{"compound": "Rb2NbSeCl5", "space_group": "I4mm", "system": "at 6 GPa", "method": "r2SCAN+D3(BJ)", "theoretical lowest direct band-gap energy E_dir [eV]": 1.468}
{"compound": "BaHfAs2O8", "space_group": "P-3", "method": "WC", "theoretical lowest direct band-gap energy E_dir [eV]": 4.315}
{"compound": "wolframite-type scandium tantalate", "system": "+1.5% (010) biaxial strain, out-of-plane dimension fixed", "method": "GLLB-SC", "theoretical lowest direct band-gap energy E_dir [eV]": 6.697}
{"compound": "Rb4I3BrF4", "space_group": "Amm2", "system": "+1% [001] uniaxial strain", "method": "HSE06", "theoretical lowest direct band-gap energy E_dir [eV]": 2.767}
{"compound": "AgAlSnS4", "space_group": "I-4", "system": "lattice fixed to that of AgAlSnSe4", "method": "PBEsol", "theoretical lowest direct band-gap energy E_dir [eV]": 1.413}
{"compound": "MgAg2SnSSe3", "space_group": "Cm", "method": "optB88-vdW", "remark": "doubtful: the gap is so narrow that the bands may be crossed or inverted", "theoretical lowest direct band-gap energy E_dir [eV]": 0.059}
{"compound": "CsNaZnO2", "space_group": "C2/c", "method": "HSE06", "theoretical lowest direct band-gap energy E_dir [eV]": 3.743}
{"compound": "ordered Ga0.5Al0.5As", "space_group": "P3m1", "system": "+1.5% (0001) biaxial strain", "method": "optPBE-vdW", "theoretical lowest direct band-gap energy E_dir [eV]": 0.361}
{"compound": "CdZn3Te4", "space_group": "R3m", "method": "HSE06", "theoretical lowest direct band-gap energy E_dir [eV]": 1.933}
{"compound": "BeCl2 (beryllium chloride)", "space_group": "I-42d", "method": "HSE06", "theoretical lowest direct band-gap energy E_dir [eV]": 7.915}
{"compound": "ScVO4", "space_group": "Cmcm", "lab value": "ScVO4 (I41/amd): optical gap = 3.49 eV (77 K, lowest band of the luminescence excitation spectrum)", "method": "GAM", "theoretical lowest direct band-gap energy E_dir [eV]": 2.958}
{"compound": "Al6WO12", "space_group": "R-3", "method": "HISS", "theoretical lowest direct band-gap energy E_dir [eV]": 5.669}
{"compound": "Ag3NbS3Se", "space_group": "R3m", "system": "on the lattice of Ag3VS3Se", "method": "LDA", "theoretical lowest direct band-gap energy E_dir [eV]": 1.926}
{"compound": "Al2O3 (alumina)", "space_group": "R3m", "system": "+2.4% (10-10) biaxial strain", "lab value": "unstrained Al2O3 (α, R-3c): band gap = 8.8 eV (direct)", "method": "GLLB-SC", "theoretical lowest direct band-gap energy E_dir [eV]": 7.183}
{"compound": "ordered CdS0.4Te0.6", "space_group": "I-4m2", "method": "PBEsol+D3(BJ)", "theoretical lowest direct band-gap energy E_dir [eV]": 0.596}
{"compound": "InGa2AlP4", "space_group": "P-4m2", "system": "+1% biaxial strain in the (001) plane", "method": "r2SCAN", "theoretical lowest direct band-gap energy E_dir [eV]": 1.720}
{"compound": "Hg5Se2Te3", "space_group": "I-4m2", "system": "on the lattice of Cd5Se2Te3", "method": "Hartree-Fock", "theoretical lowest direct band-gap energy E_dir [eV]": 5.398}
{"compound": "TiSi3C4", "space_group": "Amm2", "system": "+2.25% uniaxial strain along [010], other dimensions held", "method": "HSE06", "theoretical lowest direct band-gap energy E_dir [eV]": 2.442}
{"compound": "Ba2SrW2O9", "space_group": "R-3m", "system": "[1-100]–[0001] shear strain: +3.38%", "method": "SCAN0", "theoretical lowest direct band-gap energy E_dir [eV]": 5.134}
{"compound": "Al2B3P4As", "space_group": "R3m", "method": "HSE06", "theoretical lowest direct band-gap energy E_dir [eV]": 2.214, "harmonic mean of the directional hole effective masses [m_e]": 0.392}
{"compound": "KCuCl2", "space_group": "I-42d", "method": "HSE06", "theoretical lowest direct band-gap energy E_dir [eV]": 3.054}
{"compound": "β-selenium dioxide", "space_group": "Pmc21", "system": "-1.6% (001) biaxial strain", "method": "HSE06+D3(BJ)", "theoretical lowest direct band-gap energy E_dir [eV]": 5.589, "strain energy per atom [meV per atom]": 2.353, "mean in-plane normal stress in the tension-positive convention [GPa]": -1.716}
{"compound": "Ba3In2O6", "space_group": "I4/mmm", "system": "+4.5% shear strain between [110] and [001]", "method": "HSE12", "theoretical lowest direct band-gap energy E_dir [eV]": 3.335, "strain energy per atom [meV per atom]": 4.673, "shear component of the stress tensor [GPa]": 1.938}
{"compound": "ordered In0.75Al0.25Sb0.25As0.75", "space_group": "Amm2", "method": "HSE12", "theoretical lowest direct band-gap energy E_dir [eV]": 0.893, "harmonic mean of the directional hole effective masses [m_e]": 0.137}
{"compound": "Rb2NaRhI4Br2", "space_group": "C2/m", "system": "at 2 GPa", "method": "HISS", "theoretical lowest direct band-gap energy E_dir [eV]": 2.607}
{"compound": "MgAgCl3", "space_group": "P-31m", "system": "-1.2% (11-20) biaxial strain", "method": "PBEsol", "theoretical lowest direct band-gap energy E_dir [eV]": 3.162}
{"compound": "GeSi3", "space_group": "P-6m2", "system": "-3% biaxial strain in the (0001) plane", "method": "SOGGA11-X", "theoretical lowest direct band-gap energy E_dir [eV]": 3.704}
{"compound": "In2Ga4AlN7", "space_group": "Imm2", "method": "HISS", "theoretical lowest direct band-gap energy E_dir [eV]": 2.621}
{"compound": "Ag2O3 (silver(III) oxide)", "space_group": "Fdd2", "method": "r2SCAN0", "theoretical lowest direct band-gap energy E_dir [eV]": 3.124}
{"compound": "dry ice (carbon dioxide)", "system": "under 4 GPa pressure", "method": "DD-RSH-CAM", "theoretical lowest direct band-gap energy E_dir [eV]": 12.44}
{"compound": "C6H4ClNO2", "space_group": "P1", "system": "under 4 GPa pressure", "method": "rVV10", "theoretical lowest direct band-gap energy E_dir [eV]": 3.068}
{"compound": "Ga2SeI4", "space_group": "I4/mmm", "method": "HSE06", "theoretical lowest direct band-gap energy E_dir [eV]": 2.052}